MACE-MPA-0 (machine-learned potential) predicts that Ge2ZrNbO6 (Amm2) has a bulk elastic modulus of 80 GPa. PBE+D3(BJ) predicts that indium(II) sulfide (InS) (P63/mmc) has a bulk elastic modulus of 30 GPa. AM05 gives AuCuCd2Si2 (F222) a calculated E_gap of 0.00 eV. r²SCAN predicts that AlBN2 (P-4m2) (-1% biaxial strain in the (100) plane) has a strain energy per atom of 3.677 meV atom⁻¹ and an average in-plane stress (σxx + σyy)/2 (tensile > 0) of -7.120 GPa. PBEsol predicts that Mg2SnSiN4 (Aem2) has a calculated E_gap of 1.45 eV. SevenNet-0 (machine-learned potential) gives L10 NiFe (P4/mmm) a relative energy E_rel (reference: R-3m ordering) of -41.08 meV atom⁻¹. PBEsol gives Ge3Si3N8 (C2) (-2% biaxial strain in the (010) plane) a cell volume per atom of 10.3 Å³ per atom. MACE-MPA-0 (machine-learned potential) predicts that MgAg2 (Cmcm) has a min. optical phonon freq. at Γ (imag. as negative) of 23.96 cm^-1. GLLB-SC gives ordered HfS1.2Se0.8 (P3m1) a calculated E_gap of 0.76 eV. Experiment gives HfS1.2Se0.8 (alloy, CdI2-type layered hexagonal, P-3m1) a band gap of 1.66 eV (300 K, optical absorption). PET-OMat-S (machine-learned potential) gives ordered Al0.5In0.5N (R-3m) (+2.25% uniaxial strain along [0001]) a cell volume per atom of 10.9 Å³ per atom. LDA+U predicts that V2WMoSe8 (P-6m2) has a net spin moment of 0.17 Bohr magnetons per atom. PBEsol predicts that Pb2ZrTiO6 (P4mm) (+1.6% biaxial strain in the (001) plane) has a cell volume per atom of 13.6 Å³ per atom.